First-principles data

When a (0001) slab of beta-Si3N4 (film thickness 7.3 Å) is calculated with PBE+D3 (remark: doubtful: it includes the strain energy of another functional's geometry), the surface energy is 2.94 J/m². Measurements on Si3N4 (phase not stated) find a mean surface energy of 1.8 J/m² (powder, clean, not oxidised).

When a (010) slab of orthorhombic Al1 B8 Ga1 Lu2 (space group Amm2) (film thickness 4.6 Å) is calculated with r2SCAN, the work function is 4.09 eV.

When the (11-20) surface of MgZn4S5 (space group R3m) (7.8 Å film) is calculated with PBE, the surface energy is 0.41 J/m².

When the neutral Nb self-interstitial in hexagonal C2 Nb1 Si1 (space group P63mc) (32-atom simulation cell) is calculated with PBEsol, the density of states within about 0.4 eV of the Fermi level is 0.313 states/eV per atom.

When a neutral Ni vacancy in Ni (space group Fm-3m) (27-atom cell) is calculated with PBE, the density of states within about 0.4 eV of the Fermi level is 1.550 states/eV per atom, the spin polarisation near the Fermi level is -68.74 %, the net spin moment of the cell is 16.96 μB and the largest spin moment on one atom is 0.692 μB.

When a neutral Zr vacancy in Zr2GeSiS2 (space group P-4m2) (24-atom cell, from the pure elements) is calculated with PET-OMat-S (machine-learned potential), the formation energy is 4.08 eV.

When a (0001) slab of rhombohedral Cu3 In1 O2 (space group R-3m) (film thickness 6.5 Å) is calculated with PBE+U (remark: doubtful: it includes the strain energy of another functional's geometry), the surface energy is 0.20 J/m².

When the (10-10) surface of Mg2PtSi (space group P63/mmc) (7.4 Å film) is calculated with PET-OMat-S (machine-learned potential), the surface energy is 1.32 J/m².

We ran MACE-MPA-0 (machine-learned potential) on FeB-type ZrSi and found that its volume is 17.6 Å³ per atom. As measured, ZrSi (Pnma) has a volume of 17.41 Å³/atom (diffraction).

When neutral interstitial F in trigonal Mo1 Se1 Te1 (space group P-3m1) (24-atom supercell, referenced to the pure elements) is calculated with PET-MAD-S 1.6 (machine-learned potential) (remark: doubtful: it includes the strain energy of another functional's geometry), the formation energy is -0.74 eV.

When the (100) surface of MnP-type NiSi (space group Pnma) (12.7 Å film) is calculated with r2SCAN (remark: doubtful: it includes the strain energy of another functional's geometry), the surface energy is 2.34 J/m².

When a (010) slab of orthorhombic C1 N2 Nb1 Ta2 (space group Amm2) (film thickness 13.8 Å) is calculated with PET-MAD-S 1.6 (machine-learned potential), the surface energy is 3.17 J/m².